Relaxed structures from a DFT study of Br on F's site in MgF2 (P42/mnm)

They can include metastable forms and reference structures, such as a clean host or a free molecule. Learned potentials proposed many of the starting structures, and made any amorphous part.

A periodic cell (BrF127Mg64), relaxed in r2SCAN:
192
Lattice="-9.2388 -9.2388 0 9.2388 -9.2388 0 0 -9.2388 12.1788" pbc="T T T"
F -1.372 -15.297 0.004
Mg -4.614 -13.861 0.003
Mg 0.036 -13.883 0.004
F -3.22 -12.462 0.004
F 1.404 -12.452 0.002
F 5.968 -12.507 0.004
F 3.221 -10.672 0.004
F -6.048 -10.61 0.004
F -1.395 -10.642 0.003
Mg 4.601 -9.266 0.003
Mg -4.633 -9.203 0.003
Mg 0.002 -9.242 0.003
F -3.207 -7.83 0.003
F 1.399 -7.845 0.003
F 5.98 -7.848 0.003
F -5.945 -5.958 0.003
F -1.418 -6.02 0.004
F 3.225 -6.023 0.002
Mg -4.606 -4.611 0.003
Mg -0.014 -4.638 0.003
F 1.402 -3.257 0.004
F -1.59 -1.603 0.004
Mg -0.309 -0.321 0.003
Mg -2.325 -16.196 1.523
F -3.7 -14.771 1.518
F -0.914 -12.967 1.517
F -5.525 -12.943 1.517
Mg -6.944 -11.564 1.524
Mg -2.309 -11.552 1.516
Mg 2.303 -11.56 1.537
F -3.717 -10.151 1.517
F 0.912 -10.153 1.526
F 5.501 -10.184 1.536
F -0.907 -8.331 1.525
F 3.7 -8.344 1.523
Mg -2.308 -6.934 1.537
Mg 2.31 -6.935 1.516
F 0.907 -5.539 1.523
F -0.939 -3.744 1.537
F -1.094 -17.742 1.552
F 1.022 -14.648 1.594
F 3.708 -12.967 1.565
Mg 6.857 -11.626 1.581
F -8.489 -10.332 1.551
F -5.407 -8.223 1.591
F -3.715 -5.526 1.565
Mg 2.5 -15.983 1.698
Mg -0.005 -18.488 3.04
F -1.371 -15.29 3.022
Mg -4.614 -13.857 3.034
F -3.216 -12.457 3.036
F -6.04 -10.611 3.024
F -1.397 -10.642 3.039
Mg 0.003 -9.242 3.048
Mg 4.612 -9.246 3.05
F 1.399 -7.842 3.034
F 3.226 -6.019 3.03
Mg 0.004 -4.627 3.05
F -3.254 -17.066 3.059
F 1.43 -17.054 3.094
Mg -0.004 -13.844 3.064
Mg 4.649 -13.833 3.108
F -7.818 -12.492 3.058
F 6.01 -12.469 3.108
F 1.389 -12.435 3.079
F 7.811 -10.675 3.073
F 3.22 -10.647 3.054
Mg -4.595 -9.243 3.064
F -3.188 -7.848 3.077
F -1.395 -6.021 3.057
F 3.283 -15.203 3.228
F -3.693 -14.761 4.549
F -5.518 -12.936 4.549
Mg 2.312 -6.932 4.539
F 0.908 -19.389 4.567
F -0.909 -17.577 4.566
F 3.72 -17.567 4.588
Mg -2.303 -16.172 4.558
Mg 2.299 -16.184 4.645
F 0.913 -14.766 4.587
F 5.563 -14.754 4.614
F -0.918 -12.956 4.577
F 8.329 -12.956 4.575
F 3.726 -12.923 4.615
Mg -2.306 -11.551 4.556
Mg -6.925 -11.543 4.558
Mg 2.313 -11.54 4.587
Mg 6.938 -11.544 4.606
F -3.707 -10.158 4.576
F 5.525 -10.155 4.575
F 0.914 -10.146 4.572
F -0.903 -8.331 4.572
F 3.701 -8.338 4.567
Mg -2.292 -6.928 4.588
F 0.911 -5.537 4.567
F -6.011 -15.257 6.047
F -1.395 -19.877 6.113
F 3.216 -19.866 6.076
Mg 0 -18.482 6.092
F -3.214 -17.081 6.081
F 1.395 -17.087 6.13
F -1.385 -15.268 6.076
F 3.225 -15.258 6.138
Mg -9.233 -13.857 6.086
Mg -4.611 -13.854 6.062
Mg 0.004 -13.86 6.099
Mg 4.627 -13.856 6.122
F -7.838 -12.453 6.08
F -3.213 -12.455 6.071
F 1.401 -12.456 6.106
F 6.024 -12.456 6.114
F -1.392 -10.638 6.072
F 3.217 -10.631 6.108
Mg -4.613 -9.238 6.098
Mg 0.002 -9.242 6.092
Mg 4.623 -9.239 6.086
F -3.211 -7.842 6.104
F 1.397 -7.846 6.053
F -1.383 -6.027 6.108
Mg -6.939 -16.183 7.538
F -0.918 -22.193 7.608
Mg -2.309 -20.79 7.629
Mg 2.314 -20.776 7.597
F -3.709 -19.397 7.61
F 0.911 -19.386 7.612
F -5.521 -17.568 7.598
F -0.906 -17.572 7.614
F 3.703 -17.576 7.618
Mg -2.294 -16.167 7.597
Mg 2.31 -16.173 7.645
Mg 6.939 -16.171 7.626
F -8.324 -14.764 7.597
F -3.675 -14.752 7.57
F 0.909 -14.78 7.618
F 5.547 -14.762 7.635
F -0.911 -12.957 7.611
F -5.513 -12.92 7.569
F 3.72 -12.938 7.637
Mg -2.299 -11.543 7.579
Mg 2.313 -11.546 7.627
F -3.712 -10.154 7.609
F 0.909 -10.151 7.619
F -0.907 -8.337 7.619
F -5.956 -15.203 8.957
Mg -0.004 -23.081 9.121
F -3.218 -21.697 9.149
F 1.39 -21.672 9.105
F -1.398 -19.882 9.146
F 3.22 -19.884 9.13
Mg -4.597 -18.483 9.122
Mg 0.001 -18.481 9.137
Mg 4.614 -18.484 9.135
F -7.808 -17.052 9.09
F -3.191 -17.085 9.108
F 1.398 -17.083 9.15
F 5.986 -17.065 9.125
F -1.396 -15.262 9.129
Mg 0.003 -13.868 9.135
Mg -4.589 -13.832 9.076
F -3.229 -12.468 9.076
F 1.42 -12.494 9.128
F -1.426 -10.675 9.113
Mg -0.004 -9.249 9.145
F 3.225 -15.26 9.155
F 7.87 -15.29 9.163
Mg 4.625 -13.86 9.151
F 3.199 -10.613 9.163
Mg -6.74 -15.983 10.488
F 1.022 -23.886 10.59
F 3.71 -22.205 10.619
Mg 2.304 -20.797 10.647
F 5.501 -19.423 10.649
F 8.146 -17.741 10.633
F -5.407 -17.461 10.594
Mg -2.309 -16.173 10.649
F -3.714 -14.764 10.619
F -0.94 -12.984 10.649
Mg -2.382 -11.627 10.604
F 0.751 -10.333 10.634
F -0.915 -22.207 10.668
Mg -2.31 -20.792 10.669
F -3.718 -19.39 10.668
F 0.912 -19.391 10.659
F -0.908 -17.57 10.659
F 3.699 -17.584 10.662
Mg 2.309 -16.176 10.668
Mg 6.914 -16.196 10.663
F 0.905 -14.78 10.662
F 5.54 -14.771 10.667
F 3.714 -12.944 10.667
Mg 2.294 -11.565 10.663
Br 1.313 -26.391 12.176

A periodic cell (BrF127Mg64, charge +2), relaxed in r2SCAN with forces of up to 0.13 eV/Å left:
192
Lattice="-9.2388 -9.2388 0 9.2388 -9.2388 0 0 -9.2388 12.1788" pbc="T T T"
F 3.219 -10.745 0
Mg -4.552 -9.297 0.001
Mg 4.408 -9.25 0
F -3.208 -7.859 0.001
F 1.378 -3.202 0.008
F -1.333 -1.664 0.003
Br 0.944 -17.41 0.137
F -1.475 -15.296 0.052
Mg -0.017 -13.937 0.107
F 5.722 -10.035 1.347
F -8.222 -9.727 1.276
F -3.772 -14.702 1.519
F 3.684 -13.045 1.521
F -5.553 -12.937 1.518
Mg 6.941 -11.713 1.532
Mg -6.891 -11.554 1.466
Mg -2.298 -11.576 1.533
Mg 2.29 -11.631 1.531
F -3.697 -10.178 1.53
F 0.935 -10.201 1.509
F -0.9 -8.376 1.504
F 3.692 -8.37 1.547
F -5.517 -8.321 1.519
Mg -2.28 -6.955 1.521
Mg 2.304 -6.939 1.52
F -3.699 -5.544 1.537
F 0.949 -5.534 1.502
F -0.934 -3.824 1.502
F -1.302 -17.657 1.63
Mg -2.424 -16.019 1.639
F 0.976 -14.756 1.62
F -0.916 -13.008 1.565
Mg 2.487 -16.034 1.695
F -3.234 -12.463 3.043
F -7.907 -12.361 2.96
F 5.991 -12.42 3.045
F -1.381 -10.673 3.039
F 3.294 -10.695 2.988
F 7.901 -10.695 2.971
F -6.069 -10.603 2.989
Mg -4.607 -9.253 3.049
Mg 0.012 -9.27 3.036
F 1.398 -7.854 3.022
F -3.221 -7.849 3.031
F -1.366 -6.057 3.034
F 3.228 -6.034 3.028
Mg 0.022 -4.645 3.015
Mg -0.085 -18.396 3.073
F -3.329 -16.991 3.091
F 1.385 -17.031 3.075
F -1.392 -15.257 3.09
Mg 0.008 -13.85 3.124
Mg 4.663 -13.851 3.085
Mg -4.662 -13.826 3.061
F 1.406 -12.469 3.07
Mg 4.621 -9.238 3.067
F 3.296 -15.244 3.198
F 0.884 -19.343 4.521
F 8.331 -12.962 4.513
Mg -6.963 -11.515 4.539
F 0.942 -10.154 4.55
F 5.578 -10.123 4.537
F -0.911 -8.363 4.549
Mg -2.292 -6.952 4.55
Mg 2.312 -6.948 4.541
F 0.95 -5.513 4.521
F -0.966 -17.56 4.591
F 3.695 -17.59 4.558
Mg -2.348 -16.141 4.622
F 0.92 -14.779 4.607
F 5.588 -14.754 4.578
F -3.721 -14.731 4.561
F -0.924 -12.961 4.602
F -5.58 -12.928 4.551
F 3.73 -12.947 4.576
Mg -2.314 -11.558 4.564
Mg 2.337 -11.549 4.573
Mg 6.96 -11.544 4.564
F -3.716 -10.166 4.556
F 3.681 -8.366 4.567
Mg 2.308 -16.184 4.65
Mg 0.013 -4.632 6.016
F 1.382 -21.68 6.066
F -1.382 -19.878 6.071
Mg -0.005 -18.481 6.106
F -3.251 -17.068 6.106
F 1.392 -17.102 6.121
F -6.023 -15.269 6.063
F -1.399 -15.266 6.11
F 3.252 -15.284 6.127
Mg 0.003 -13.861 6.118
Mg 4.639 -13.865 6.09
Mg -4.639 -13.849 6.077
F 1.4 -12.46 6.08
F -3.241 -12.449 6.084
F 6.019 -12.441 6.061
F -6.031 -10.634 6.068
F -1.398 -10.65 6.078
F 3.243 -10.646 6.083
Mg -4.617 -9.253 6.075
Mg 0 -9.258 6.076
Mg 4.616 -9.241 6.087
F -3.223 -7.851 6.068
F 1.375 -7.837 6.054
F -1.365 -6.047 6.067
F -0.937 -22.172 7.494
Mg -6.951 -16.197 7.546
Mg -2.32 -20.783 7.583
Mg 2.327 -20.788 7.592
F -3.675 -19.39 7.581
F 0.925 -19.412 7.623
F -5.533 -17.584 7.634
F -0.928 -17.606 7.63
F 3.697 -17.608 7.606
Mg -2.313 -16.181 7.62
Mg 2.321 -16.191 7.631
Mg 6.929 -16.184 7.566
F -8.34 -14.762 7.591
F -3.703 -14.762 7.596
F 0.92 -14.807 7.603
F 5.564 -14.751 7.617
F -0.922 -12.972 7.632
F -5.537 -12.943 7.594
F 3.718 -12.946 7.586
Mg -2.301 -11.558 7.585
Mg 2.305 -11.551 7.599
F -3.695 -10.145 7.617
F 0.912 -10.147 7.59
F -0.917 -8.344 7.623
Mg -0.088 -23.015 8.967
F -6.029 -15.203 9.034
F 1.402 -21.774 9.132
F -3.176 -21.733 9.13
F -1.34 -19.972 9.137
Mg -4.563 -18.552 9.11
Mg 0.007 -18.508 9.138
Mg 4.639 -18.477 9.104
F -7.811 -17.059 9.142
F -3.218 -17.102 9.137
F 1.402 -17.106 9.144
F 5.95 -17.003 9.11
F -1.386 -15.302 9.136
F 3.238 -15.282 9.142
F 7.885 -15.245 9.097
Mg 0.028 -13.915 9.114
Mg -4.601 -13.85 9.092
Mg 4.583 -13.83 9.106
F 1.427 -12.533 9.09
F -3.261 -12.443 9.12
F -1.436 -10.677 9.14
F 3.271 -10.685 9.107
Mg -0.01 -9.274 9.138
F 3.279 -19.933 9.171
Mg -6.637 -16.199 10.503
F 0.905 -10.249 10.475
Mg 2.297 -20.851 10.642
F -5.445 -17.641 10.644
F 3.696 -17.625 10.623
F 8.021 -17.604 10.578
Mg 2.31 -16.187 10.646
Mg 6.864 -16.005 10.564
F -3.732 -14.814 10.627
F -0.903 -13.057 10.63
F 3.678 -12.938 10.649
Mg -2.269 -11.714 10.606
Mg 2.271 -11.553 10.608
F -0.814 -22.366 10.664
F 3.677 -22.271 10.654
Mg -2.268 -20.848 10.658
F -3.644 -19.433 10.655
F 0.932 -19.442 10.656
F -0.907 -17.624 10.663
Mg -2.289 -16.204 10.65
F 0.943 -14.798 10.655
F 5.498 -14.697 10.652
F 5.743 -19.266 10.84
F 0.878 -24.773 11.211
Mg 7.266 -18.418 12.148
F 1.407 -21.826 12.151
F -3.195 -21.73 12.175
F -1.349 -19.963 12.176
F -6.015 -19.871 12.151
Mg 0.017 -18.521 12.176
F 1.438 -17.13 12.174
F 5.938 -17.02 12.174
F -5.98 -15.359 12.173
F -1.382 -15.302 12.168
F 3.248 -15.304 12.171
Mg -4.606 -13.913 12.172
Mg 0.028 -13.906 12.159
Mg 4.565 -13.816 12.166
F -3.262 -12.494 12.155

A periodic cell (BrF127Mg64, charge +4), relaxed in r2SCAN with forces of up to 0.11 eV/Å left:
192
Lattice="-9.2388 -9.2388 0 9.2388 -9.2388 0 0 -9.2388 12.1788" pbc="T T T"
F -1.321 -15.338 0.044
Mg -4.603 -13.871 0.009
Mg 4.407 -9.198 0.001
F 1.397 -7.826 -0.001
F 5.984 -7.746 0
F -5.855 -6.119 0.008
F 3.275 -6.07 0.012
F -1.294 -1.67 0.019
F -3.441 -7.68 0.179
F 5.722 -10.016 1.345
Br 1.192 -16.825 1.36
F 1.028 -14.857 1.441
F -3.694 -14.681 1.545
F -0.868 -13.054 1.528
F -5.56 -12.968 1.49
F 3.664 -12.983 1.506
Mg 6.89 -11.727 1.54
Mg -6.888 -11.589 1.512
Mg -2.25 -11.608 1.52
Mg 2.285 -11.544 1.523
F -3.628 -10.199 1.501
F 0.941 -10.132 1.515
F -5.533 -8.644 1.506
F -0.934 -8.382 1.502
Mg -4.918 -6.901 1.526
Mg -2.098 -6.878 1.511
Mg 2.295 -6.91 1.531
F 0.93 -5.485 1.513
F -3.695 -5.432 1.514
F -0.999 -3.859 1.52
F -1.307 -17.736 1.636
Mg -2.375 -16.027 1.63
F -8.14 -9.516 1.627
F 3.677 -8.355 1.557
F -3.45 -7.682 2.841
F 3.358 -15.343 3.006
F 1.399 -12.455 3.033
F -3.233 -12.43 3.043
F -7.961 -12.321 2.968
F 7.814 -10.802 3.006
F -6.023 -10.715 3.037
F -1.351 -10.697 3.032
F 3.288 -10.682 3.015
Mg 0.001 -9.246 3.033
F 1.351 -7.799 3.029
F 3.233 -6.018 3.027
F -3.309 -16.974 3.085
F -1.296 -15.305 3.077
Mg -4.656 -13.817 3.066
Mg -0.005 -13.803 3.136
Mg 4.532 -13.711 3.132
F 5.913 -12.394 3.065
Mg -4.57 -9.434 3.074
Mg 4.614 -9.209 3.079
F -1.385 -6.036 3.07
Mg 0.011 -4.61 3.062
Mg -0.297 -18.562 3.203
F 1.064 -16.947 3.281
F 3.681 -17.609 4.476
F 0.913 -10.107 4.543
F -1.02 -8.346 4.496
Mg 2.306 -6.911 4.549
F 0.861 -19.342 4.552
Mg -2.365 -16.124 4.635
Mg 2.394 -16.107 4.633
F -3.69 -14.693 4.553
F 1.004 -14.695 4.574
F 5.497 -14.697 4.551
F -0.929 -12.966 4.607
F 8.286 -12.965 4.552
F -5.597 -12.937 4.553
F 3.616 -12.941 4.633
Mg -2.291 -11.556 4.579
Mg 6.897 -11.573 4.623
Mg -6.989 -11.538 4.582
Mg 2.283 -11.499 4.588
F -3.644 -10.117 4.595
F 5.561 -10.111 4.553
F 3.664 -8.351 4.57
Mg -2.358 -6.879 4.567
F 0.945 -5.468 4.552
F -1.067 -17.612 4.661
F 5.936 -17.009 6.043
Mg -0.033 -9.208 6.034
Mg -0.007 -23.082 6.08
F 1.351 -21.643 6.094
F -1.385 -19.894 6.096
F 3.213 -19.853 6.061
Mg -4.634 -18.466 6.096
Mg 4.605 -18.464 6.088
F -3.287 -17.027 6.125
F 1.393 -17.041 6.072
F -5.996 -15.271 6.062
F -1.367 -15.261 6.101
F 3.266 -15.262 6.136
F 7.825 -15.239 6.054
Mg -4.638 -13.826 6.073
Mg 0.011 -13.842 6.127
Mg 4.583 -13.806 6.141
F -3.246 -12.412 6.087
F 1.344 -12.384 6.112
F 5.97 -12.429 6.113
F -1.37 -10.645 6.086
F 3.202 -10.618 6.104
F 1.347 -7.807 6.051
Mg -0.008 -18.458 6.151
Mg -6.939 -16.176 7.547
F -1.014 -8.287 7.51
F -0.934 -22.205 7.603
Mg -2.31 -20.78 7.625
Mg 2.314 -20.745 7.604
F -3.718 -19.379 7.616
F 0.94 -19.331 7.643
F -5.581 -17.596 7.625
F -0.947 -17.565 7.639
F 3.685 -17.574 7.604
Mg 2.297 -16.169 7.638
Mg -2.324 -16.148 7.618
Mg 6.879 -16.109 7.556
F -8.307 -14.762 7.584
F -3.677 -14.709 7.587
F 0.949 -14.728 7.627
F 5.53 -14.714 7.618
F -5.554 -12.921 7.58
F -0.932 -12.947 7.643
Mg -2.298 -11.526 7.589
Mg 2.254 -11.479 7.623
F -3.659 -10.083 7.625
F 0.859 -10.055 7.646
F 3.646 -12.908 7.668
F -5.97 -15.255 9.037
Mg -0.16 -9.064 9.021
Mg 0.041 -23.087 9.079
F -3.24 -21.686 9.139
F 1.381 -21.662 9.111
F -1.373 -19.896 9.137
Mg -4.623 -18.476 9.112
Mg 4.635 -18.428 9.102
F -3.271 -17.037 9.15
F 6.011 -17.009 9.137
F -1.382 -15.277 9.139
F 3.25 -15.276 9.145
F 7.914 -15.285 9.082
Mg 0.006 -13.877 9.126
Mg 4.616 -13.852 9.122
Mg -4.62 -13.822 9.06
F -3.271 -12.38 9.116
F 3.295 -19.877 9.163
Mg -0.029 -18.451 9.154
F -7.873 -17.074 9.152
F 1.353 -17.031 9.163
F 1.306 -12.35 9.191
F -1.338 -10.635 9.203
F 3.132 -10.592 9.224
Mg -6.786 -16.095 10.536
F -0.934 -22.259 10.61
F 3.631 -22.208 10.583
Mg -2.28 -20.813 10.634
Mg 2.271 -20.777 10.618
F -3.664 -19.401 10.617
F 3.696 -17.584 10.624
Mg -2.342 -16.139 10.624
Mg 6.947 -16.009 10.579
F -3.712 -14.698 10.644
F -0.945 -13.045 10.649
Mg -2.286 -11.684 10.608
Mg 2.393 -11.705 10.648
F 0.985 -24 10.668
F 0.927 -19.356 10.652
F -5.497 -17.587 10.694
F -1.002 -17.598 10.71
F 8.156 -17.632 10.671
Mg 2.306 -16.145 10.655
F 0.983 -14.693 10.669
F 5.569 -14.711 10.663
F 3.717 -13.023 10.677
F 5.781 -19.221 10.852
F -7.932 -17.225 11.74
Mg -0.011 -23.054 12.106
Mg 4.554 -22.966 12.084
F 5.945 -21.654 12.147
F -6.071 -19.918 12.128
Mg -4.564 -18.658 12.123
F -1.374 -15.287 12.128
F -3.209 -21.7 12.173
F 1.386 -21.701 12.176
F -1.339 -19.953 12.173
F 3.239 -19.945 12.161
Mg 0.013 -18.498 12.167
Mg 7.238 -18.446 12.162
Mg 0.018 -13.86 12.168
F 1.294 -12.311 12.175

A periodic cell (BrF127Mg64, charge +1, atomic moments summing to 0.8 μB), relaxed in r2SCAN:
192
Lattice="-9.2388 -9.2388 0 9.2388 -9.2388 0 0 -9.2388 12.1788" pbc="T T T"
Br 1.311 -17.156 0.003
F -1.315 -15.348 0.004
Mg -0.004 -13.835 0.004
F -3.224 -12.465 0.004
F 1.402 -12.471 0.001
F 5.947 -12.527 0.003
F -1.408 -10.654 0.003
F 3.223 -10.686 0.003
F -6.1 -10.551 0.004
Mg 8.874 -9.591 0.004
Mg -0.006 -9.251 0.004
Mg 4.595 -9.271 0.003
Mg -4.59 -9.238 0.003
F 1.39 -7.851 0.003
F 5.999 -7.859 0.003
F -3.228 -7.831 0.003
F -5.979 -5.987 0.003
F -1.436 -6.021 0.004
F 3.219 -6.026 0.003
Mg -4.623 -4.626 0.003
Mg -0.024 -4.643 0.004
Mg 4.613 -4.625 0.003
F 1.381 -3.233 0.004
F -1.613 -1.635 0.003
F -1.027 -17.695 1.514
Mg -2.343 -16.194 1.531
F -3.697 -14.769 1.508
F 0.984 -14.741 1.532
F -0.918 -12.981 1.526
F -5.531 -12.935 1.508
Mg -6.951 -11.573 1.529
Mg -2.316 -11.557 1.523
Mg 2.302 -11.563 1.534
F -8.448 -10.251 1.508
F -3.733 -10.155 1.525
F 0.903 -10.168 1.522
F 5.501 -10.188 1.533
F -5.493 -8.256 1.536
F -0.924 -8.341 1.52
F 3.699 -8.349 1.52
Mg -2.314 -6.936 1.539
Mg 2.302 -6.941 1.514
F 0.901 -5.537 1.52
F -0.948 -3.745 1.535
F 3.683 -13.006 1.568
Mg 6.834 -11.648 1.583
F -3.756 -5.553 1.568
Mg 2.549 -15.935 1.745
F -1.373 -15.305 3.019
Mg -4.621 -13.86 3.031
F -7.845 -12.472 3.048
F -3.224 -12.463 3.034
F -1.406 -10.65 3.036
F 3.213 -10.661 3.05
F 7.82 -10.664 3.043
F -6.059 -10.611 3.019
Mg -0.007 -9.248 3.042
F 1.39 -7.849 3.026
F 3.222 -6.021 3.019
Mg -0.005 -18.484 3.061
F -3.241 -17.086 3.05
F 1.439 -17.041 3.062
Mg -0.014 -13.865 3.068
Mg 4.654 -13.827 3.128
F 1.394 -12.477 3.057
F 6.008 -12.47 3.114
Mg -4.619 -9.253 3.068
Mg 4.604 -9.255 3.051
F -3.232 -7.846 3.059
F -1.41 -6.027 3.053
Mg -0.007 -4.633 3.05
F 3.288 -15.195 3.277
F -3.698 -14.769 4.538
F -5.529 -12.939 4.54
Mg 2.307 -6.935 4.527
F 0.905 -19.384 4.568
F -0.907 -17.576 4.568
F 3.7 -17.577 4.584
Mg -2.313 -16.18 4.566
F 0.903 -14.783 4.583
F 5.56 -14.757 4.623
F -0.921 -12.964 4.572
F 8.325 -12.952 4.571
F 3.723 -12.922 4.624
Mg -6.937 -11.551 4.565
Mg -2.314 -11.556 4.557
Mg 2.303 -11.554 4.584
Mg 6.942 -11.539 4.604
F -3.719 -10.161 4.572
F 0.901 -10.163 4.559
F 5.528 -10.157 4.571
F -0.921 -8.341 4.559
F 3.697 -8.341 4.561
Mg -2.308 -6.937 4.583
F 0.907 -5.539 4.561
Mg 2.288 -16.194 4.671
F -6.018 -15.262 6.036
F 1.386 -7.855 6.039
F -1.399 -19.879 6.113
F 3.204 -19.871 6.08
Mg -0.008 -18.488 6.108
Mg 4.616 -18.487 6.103
F -3.225 -17.089 6.085
F 1.386 -17.095 6.145
F -1.392 -15.277 6.079
F 3.218 -15.262 6.149
Mg -4.615 -13.857 6.054
Mg -0.006 -13.867 6.103
Mg 4.622 -13.858 6.131
F -7.848 -12.463 6.084
F -3.215 -12.457 6.073
F 1.389 -12.464 6.101
F 6.022 -12.458 6.112
F -1.396 -10.641 6.073
F 3.204 -10.634 6.105
Mg -0.006 -9.248 6.076
Mg 4.614 -9.249 6.083
F -3.222 -7.851 6.101
F -1.39 -6.037 6.105
Mg -0.005 -4.626 6.083
Mg -6.95 -16.193 7.513
F -0.922 -22.202 7.613
Mg -2.315 -20.795 7.628
Mg 2.304 -20.79 7.601
F -3.72 -19.401 7.614
F 0.9 -19.403 7.626
F -5.54 -17.577 7.603
F -0.922 -17.58 7.625
F 3.699 -17.58 7.625
Mg -2.309 -16.176 7.602
Mg 6.927 -16.179 7.618
F -8.335 -14.781 7.602
F -3.677 -14.755 7.561
F 0.905 -14.78 7.625
F 5.54 -14.77 7.646
F -0.914 -12.953 7.614
F -5.515 -12.92 7.561
F 3.709 -12.941 7.646
Mg 2.302 -11.552 7.62
Mg -2.296 -11.539 7.582
F -3.71 -10.156 7.614
F 0.905 -10.145 7.617
F -0.906 -8.337 7.617
Mg 2.307 -16.176 7.658
F -5.951 -15.194 8.908
Mg -0.014 -23.102 9.117
F 1.394 -21.715 9.127
F -1.407 -19.889 9.15
F 3.213 -19.898 9.134
Mg -4.619 -18.492 9.117
Mg -0.008 -18.487 9.144
Mg 4.606 -18.493 9.136
F -3.234 -17.083 9.126
F 5.999 -17.085 9.134
F -7.8 -17.04 9.123
F -1.411 -15.267 9.133
Mg -0.008 -13.873 9.135
Mg -4.584 -13.827 9.057
F -3.23 -12.469 9.07
F 1.393 -12.472 9.138
F -1.417 -10.665 9.143
Mg -0.005 -9.244 9.124
F -3.225 -21.703 9.152
F 1.391 -17.089 9.158
F 3.222 -15.262 9.167
F 7.867 -15.304 9.167
Mg 4.618 -13.862 9.154
F 3.178 -10.612 9.167
Mg -6.692 -15.935 10.44
F 3.683 -22.244 10.617
Mg 2.303 -20.8 10.649
Mg -2.315 -16.174 10.648
F -3.756 -14.792 10.618
Mg -2.404 -11.649 10.602
F 0.982 -23.979 10.652
F -0.919 -22.22 10.66
Mg -2.317 -20.797 10.662
F -3.734 -19.394 10.661
F 0.902 -19.406 10.663
F 5.503 -19.427 10.652
F 8.212 -17.695 10.672
F -0.924 -17.58 10.665
F 3.699 -17.588 10.666
F -5.495 -17.495 10.65
Mg 2.302 -16.18 10.671
Mg 6.897 -16.194 10.655
F 0.9 -14.777 10.666
F 5.543 -14.769 10.677
F -0.948 -12.985 10.651
F 3.708 -12.936 10.677
Mg 2.288 -11.574 10.658
F 0.791 -10.251 10.678
